Calculated properties

1. Ti2Cu7 in C2/m: v2-sregTM density of states within about 0.2 eV of the Fermi energy 0.723 states/eV per atom
2. monoclinic Ge3Sn3Se4Te2 in C2/m, no. 12: r2SCAN ΔHf -0.15 eV/atom
3. tetragonal CaCoNiSn2 in I-4m2, no. 119: HSE06 (remark: doubtful: it includes the strain energy of another functional's geometry) ΔHf -0.30 eV/atom
4. trigonal ZrSiC2 in P3m1, no. 156, -1.5% (0001) biaxial strain: HSE06@PBE calculated Eg 0.71 eV
5. orthorhombic Si4Ge3Sn in Amm2, no. 38, under 4 GPa: HSE06 calculated Eg 0.49 eV
6. hexagonal Pt2Zn4GaSi in P-6m2, no. 187: PBEsol density of states within about 0.4 eV of the Fermi energy 0.177 states/eV per atom
7. orthorhombic Ti3SnN in Cmcm, no. 63: r2SCAN softest optical mode frequency at q = 0 (negative if unstable) 99.92 cm⁻¹
8. M'-LuTaO4 in P2/c, +1.5% biaxial strain in the (010) plane: HSE06 calculated minimum vertical band gap 5.931 eV, median optical transition energy 10.48 eV
9. triclinic C14H10Ga2Cl4O4 in P-1, no. 2: r²SCAN+D4 (remark: doubtful) average electron effective mass 5.82 m_0
10. monoclinic Ge4Si5C3 in Cm, no. 8, under 4 GPa: r2SCAN volume per atom 17.8 Å3/atom
11. rhombohedral LiVSe2 in R3m, no. 160, +1.5% (0001) biaxial strain: mBJ average electron effective mass 0.92 m_0
12. tetragonal Ir5GaAl4 in P4/mmm, no. 123: PBEsol ΔHf -0.82 eV/atom
13. tetragonal CuScS2 in P-4m2, no. 115: HSE06+BSE optical reflectivity at a wavelength of 589 nm 27.23 %, n(589 nm) 3.182
14. MgZnSSe in P2/m, at 9 GPa: r2SCAN maximum distance from Se to its first-shell neighbors 2.605 Å, volume change -8.886 %
15. tetragonal Ca2OS in I-42d, no. 122: PBEsol average electron effective mass 0.34 m_0
16. tetragonal BeHg4Te5 in I-4, no. 82, +1.6% (001) biaxial strain: HSE06 calculated minimum vertical band gap 0.537 eV
17. monoclinic MgSn2I6 in C2/m, no. 12, keeping the MgGe2I6 lattice: HSE06 calculated Eg 2.39 eV
18. tetragonal Na2TlSbO4 in I-42m, no. 121: MS1 volume per atom 17.2 Å3/atom
19. tetragonal Ti3Ru2Ir in I4/mmm, no. 139, +2.4% (001) biaxial strain: r2SCAN volume per atom 15.0 Å3/atom
20. triclinic C4H6N4O3S2 in P-1, no. 2, under 4 GPa: r²SCAN+D3(BJ) unit-cell parameter a 5.004 Å, b 8.378 Å, c-axis length 8.677 Å, ρ 2.163 g/cm^3, ⟨dNN⟩ 1.223 Å, shortest O–neighbor distance in the first coordination shell 1.233 Å [observed: C4H6N4O3S2 (P-1): a = 5.282, b = 8.929, c = 9.352 Å (single crystal, 100 K, single-crystal X-ray diffraction, on the paper's own axes)]
21. cubic Pt7Ni in Fm-3m, no. 225, FM: r2SCAN density of states within about 0.4 eV of the Fermi energy 1.238 states/eV per atom, spin polarisation near the Fermi level -28.75 %, largest atomic spin magnetic moment 1.101 μ_B
22. BaMgAu in P-62m, +3% uniaxial strain along [11-20]: r2SCAN unit-cell parameter a 8.250 Å, c-axis length 4.407 Å, ρ 6.713 g/cm^3, ⟨dNN⟩ 3.044 Å, shortest Mg–neighbor distance in the first coordination shell 2.815 Å, maximum distance from Mg to its first-shell neighbors 3.654 Å
23. tetragonal BaAg2GaSe4 in I-42m, no. 121: HSE06 (remark: without LO-TO splitting) maximum zone-center phonon frequency (no LO-TO splitting) 241 cm⁻¹
24. triclinic C12H8Br2CuN4 in P-1, no. 2: HSE06+D3(BJ) calculated Eg 2.97 eV
25. monoclinic Ga2Si2O7 in C2/m, no. 12, -2.4% uniaxial strain parallel to [001]: r2SCAN maximum distance from Si to its first-shell neighbors 1.635 Å, ⟨ε⊥⟩ 0.750 %
26. tetragonal MnPt3 in P4/mmm, no. 123, +2.4% (001) biaxial strain: PBEsol perpendicular strain ε⊥ along the (001) normal -2.654 %
27. triclinic Co3RuNi4Si4 in P-1, no. 2: r²SCAN+SOC density of states within about 0.4 eV of the Fermi energy 0.762 states/eV per atom
28. cubic CsMnCl3 in Pm-3m, no. 221: SCAN (remark: doubtful: it includes the strain energy of another functional's geometry) ΔHf -1.92 eV/atom [observed: CsMnCl3 (CsMnCl3-I, rhombohedral, R-3m): formation enthalpy = -228.8 kcal/mol (298 K, solution calorimetry)]
29. trigonal Ge2Al2S5 in P-3m1, no. 164: PET-OMat-S (machine-learned potential) (remark: doubtful: it includes the strain energy of another functional's geometry) ΔHf -0.62 eV/atom
30. trigonal MoReS3Se in P3m1, no. 156, under 4 GPa: r2SCAN net magnetic moment μ 0.13 μ_B/atom
31. monoclinic WHf2SSe5 in Cm, no. 8, keeping the VHf2SSe5 lattice: MS-PBEl density of states within about 0.2 eV of the Fermi energy 0.491 states/eV per atom
32. monoclinic In4AlP3SbAs in Cc, no. 9, P1 ordered phase, 100% dissimilar pairs: PBEsol directional harmonic mean hole mass ⟨1/mh*⟩⁻¹ 0.087 m_0, energy relative to the ordered Cm structure 0.260 meV atom⁻¹